Computed values

- LiBiSe₂ (Fdd2, No. 43): derived from perturbation theory for the dielectric response (r2SCAN) maximum refractive index n over all polarization directions 4.91, average transverse effective charge of bismuth 7.44 e
- K₂AgBi (Cmcm, No. 63): r2SCAN with spin-orbit coupling CBM spin splitting (r2SCAN) 0.000 meV, r²SCAN spin-splitting energy ΔE at the VBM 0.000 meV, linear spin-splitting coefficient at the conduction band minimum (r2SCAN) 0.00 eV Å, r2SCAN k-linear spin-splitting coefficient at the VBM 0.00 eV Å, valence-band-edge valley splitting calculated with r²SCAN 0.000 meV
- NaAgO2 (Pnma): r2SCAN+rVV10 maximum phonon frequency ω_max at the Gamma point (no NAC) 599 cm^-1
- WSiO₄ (C2/m, No. 12): r2SCAN+U density 8.05 g cm⁻³, signed distance to the hull of all other phases (positive above) 101 meV atom⁻¹
- RbLuF₄ (Cmcm, No. 63): r²SCAN density 4.65 g cm⁻³, signed distance to the hull of all other phases (positive above) 51 meV atom⁻¹, E_coh per atom 5.34 eV/atom
- ZrSiSe (P4/nmm, No. 129): GGA-PBEsol density 6.10 g cm⁻³, DOS at the Fermi level 0.13 per eV per atom [experiment: density 5.98 g/cm³ (tetragonal, X-ray density)]
- wurtzite CdS: r²SCAN E_form -0.8 eV/atom [experiment: formation enthalpy -162 kJ/mol (α (hexagonal), 298 K)]
- Cu₂ZnTiS₄ (P4̄2m, No. 111): r2SCAN+rVV10 volume 19 Å³ per atom
- WMo₂Te₆ (R3m, No. 160): HSE06+D3 E_form -0.2 eV/atom
- Na₂W₂O₇ (Cmce, No. 64): r²SCAN low-frequency dielectric constant 9 [experiment: static permittivity 8.1 (ceramic, microwave frequency)]
- Be₂AlB₄ (Immm, No. 71): isotropic Eliashberg theory in r2SCAN isotropic Eliashberg Tc (r2SCAN) 4.4 K
- Cu₃PS₄ (Pmn2₁, No. 31): r²SCAN density 4.24 g cm⁻³, signed distance to the hull of all other phases (positive above) -64 meV atom⁻¹, E_coh per atom 3.73 eV/atom
- Zr₂Be₃Si (Pmmn, No. 59): phonons alone in r2SCAN, at 300 K mean free path of conduction electrons at 300 K with the r2SCAN meta-GGA 6.4 nm
- InTe (C2/m, No. 12): r2SCAN+rVV10 calculated band-gap energy 0.7 eV [experiment: InTe (tetragonal TlSe-type, I4/mcm): band gap 0.4 eV (77 K, scanning tunnelling spectroscopy)]
- Mg2PtO4 (Imma), temperature: 300: Boltzmann equation in r2SCAN r2SCAN BTE lattice thermal conductivity at 300 K, averaged over x, y and z 43.33 W/mK
- Li2Ca2(CO3)3 (R3): r²SCAN calculated band-gap energy 5.3 eV
- half-Heusler HfPtGe, temperature: 300: Boltzmann equation in PBEsol directionally averaged phonon thermal conductivity at 300 K calculated with PBEsol 18.4 W/mK
- AlSnSbO₆ (P312, No. 149), gap: HSE06, wavelength: 589, thickness: 500: r²SCAN calculated EP at the smallest direct gap 1.51 eV
- anti-Ruddlesden–Popper Ba4As2O (I4/mmm): r2SCAN+rVV10 net magnetization 0.0 μ_B/atom
- AgSbO3 (R-3c), temperature: 300: Boltzmann equation in r2SCAN average lattice thermal conductivity at 300 K (r2SCAN) 7.16 W/mK
- LaZr₂Os₅Ir (I4mm, No. 107): r²SCAN E_form 0.2 eV/atom
- LiZn₂BO₄ (Pmc2₁, No. 26): an optimally tuned hybrid (PBE-based) tuned amount of Fock exchange in the short range 31.7 %, spread of the Wannier function used for tuning 0.91 Å²
- KCdAs (P4/nmm, No. 129): HSE06 calculated band-gap energy 0.8 eV
- Ga₄SeS₃ (R3m, No. 160): r2SCAN+rVV10 volume 22 Å³ per atom